Computed values

[PBEsol] FeNbGe2 (Pmmn), spins up-down-up-down: average nearest-neighbour interatomic distance = 2.541 Å
[PBEsol] Ba5YC6 (C2/m), on the lattice of Ba5YO6 (remark: doubtful): average C-site bond length (first coordination sphere) = 2.371 Å
[PBEsol] Cu3BiTe4 (C2/m, monoclinic): average DOS within approximately ±0.2 eV of the Fermi level = 0.405 states/eV per atom
[SevenNet-0+D3(BJ) (machine-learned potential)] C8H8N18O8 (P-1, triclinic), (001) biaxial strain, ε = +1% (remark: doubtful: it relaxed to a cell whose proportions differ from the given one's by over 8%): volume = 11 Å³ per atom [experimental value: unstrained C8H8N18O8 (P-1): volume 10.31 Å³/atom (85 K, diffraction)]
[PET-MAD-S 1.6 (machine-learned potential)] NiAl2 (C2/m, monoclinic), (100) biaxial strain, ε = +0.75%: volume = 13 Å³ per atom
[r²SCAN] HfZr3Ni2Ge2Si2 (Cm, monoclinic), (010) biaxial strain, ε = -4.5%: unit-cell edge length a = 9.388 Å, b = 4.065 Å, lattice constant c = 9.165 Å, density ρ = 8.297 g cm⁻³, average nearest-neighbour interatomic distance = 2.454 Å, min. Hf–1NN distance = 2.666 Å
[r²SCAN] BeHg4Se5 (I-4), -0.8% biaxial strain in the (100) plane (remark: doubtful: the gap is so narrow that the bands may be crossed or inverted): calculated band-gap energy = 0.1 eV
[PET-OMat-S (machine-learned potential)] V11Cu (Immm, orthorhombic): formation energy per atom = 0.0 eV/atom
[PET-OMat-S (machine-learned potential)] Nb3MnFe2 (P4/mmm, tetragonal): bulk elastic modulus = 190 GPa
[WC] LaLiCdAs2 (P3m1, trigonal), (0001) biaxial strain, ε = -1.5%: calculated band-gap energy = 0.6 eV
[MS-B86bl] Tl2LiMnH6 (P-3m1, trigonal): formation energy per atom = 0.1 eV/atom
[PBEsol] Hf3Nb3Ge2Si (P-62m): volume = 18 Å³ per atom
[HSE06+D3] C2Cl4N3P (Cmcm, orthorhombic), at 0.5 GPa: volume = 20 Å³ per atom
[MACE-MPA-0 (machine-learned potential)] Ni3Sb4 (C2/m): bulk elastic modulus = 92 GPa
[r²SCAN] Gd3Co2Zn (P4/mmm): formation energy per atom = -0.1 eV/atom
[SevenNet-0+D3(BJ) (machine-learned potential)] C2H6Cl5SeTa (Cmc2_1, orthorhombic): volume = 17 Å³ per atom